{"compound": "Nb2S", "space_group": "P4/nmm, No. 129", "system": "+2% [110] uniaxial strain", "method": "r2SCAN+D3(BJ)", "volume [Å³ per atom]": 17.1}
{"compound": "AgSrIBr5", "space_group": "P1, No. 1", "method": "SOGGA", "volume [Å³ per atom]": 35.8}
{"compound": "MgCdZnO3", "space_group": "P3m1", "system": "-0.5% biaxial strain in the (0001) plane", "method": "PBEsol", "volume [Å³ per atom]": 13.1}
{"compound": "GaCuBeS3", "space_group": "Cm, No. 8", "method": "SevenNet-0+D3(BJ) (machine-learned potential)", "volume [Å³ per atom]": 16.8}
{"compound": "In2Au3AgY6", "space_group": "I4mm, No. 107", "method": "HSEsol", "volume [Å³ per atom]": 23.7}
{"compound": "MgRhZn", "space_group": "I4mm", "method": "r2SCAN", "volume [Å³ per atom]": 14.9}
{"compound": "Te2O2SeS", "space_group": "Pm, No. 6", "method": "BEEF-vdW", "remark": "doubtful: it relaxed to a cell whose proportions differ from the given one's by over 8%", "volume [Å³ per atom]": 23.8}
{"compound": "LaCaNaH6", "space_group": "P3, No. 143", "method": "PBEsol", "volume [Å³ per atom]": 12.2}
{"compound": "L12 Rh3V", "measured": "volume = 13.55 Å³/atom (diffraction)", "method": "PBEsol", "volume [Å³ per atom]": 13.2}
{"compound": "V2DyO6", "space_group": "P-31m, No. 162", "method": "PBEsol", "volume [Å³ per atom]": 11.4}
{"compound": "Al3ScN4", "space_group": "P3m1, No. 156", "system": "-1% (0001) biaxial strain", "method": "r2SCAN", "volume [Å³ per atom]": 11.2}
{"compound": "Zn3MgSe3Te", "space_group": "Cm, No. 8", "method": "r2SCAN", "volume [Å³ per atom]": 25.1}
{"compound": "Pt2LaMgP2", "space_group": "P-3m1, No. 164", "method": "HSEsol", "volume [Å³ per atom]": 18.2}
{"compound": "CuWTi2", "space_group": "P4/mmm, No. 123", "method": "LDA", "volume [Å³ per atom]": 14.4}
{"compound": "RaPdBr6", "space_group": "R-3m", "method": "r2SCAN", "volume [Å³ per atom]": 31.6}
{"compound": "PtPdCa2H8", "space_group": "C2/m, No. 12", "method": "BLYP", "volume [Å³ per atom]": 11.7}
{"compound": "In2Zr3Hf", "space_group": "P-3m1, No. 164", "method": "HSE06", "volume [Å³ per atom]": 22.2}
{"compound": "hexagonal hafnium diboride", "measured": "volume = 9.90 Å³/atom (diffraction)", "method": "PET-OMat-S (machine-learned potential)", "volume [Å³ per atom]": 10.0}
{"compound": "MgK2H3F", "space_group": "Immm, No. 71", "system": "at 4.5 GPa", "method": "r2SCAN+D4", "volume [Å³ per atom]": 13.6}
{"compound": "Sn2CaSrO6", "space_group": "Amm2, No. 38", "method": "rigid-ion Morse (force field)", "volume [Å³ per atom]": 12.7}
{"compound": "CuRuNbHf", "space_group": "Pmmm, No. 47", "method": "PBEsol", "volume [Å³ per atom]": 15.8}
{"compound": "Zn3SeTe2", "space_group": "P3m1, No. 156", "method": "Stillinger-Weber (force field)", "volume [Å³ per atom]": 26.5}
{"compound": "Cu3V", "space_group": "Pm-3m, No. 221", "method": "r2SCAN", "volume [Å³ per atom]": 12.6}
{"compound": "Sc2Ge2Te7", "space_group": "C2/m, No. 12", "method": "PBEsol", "volume [Å³ per atom]": 33.2}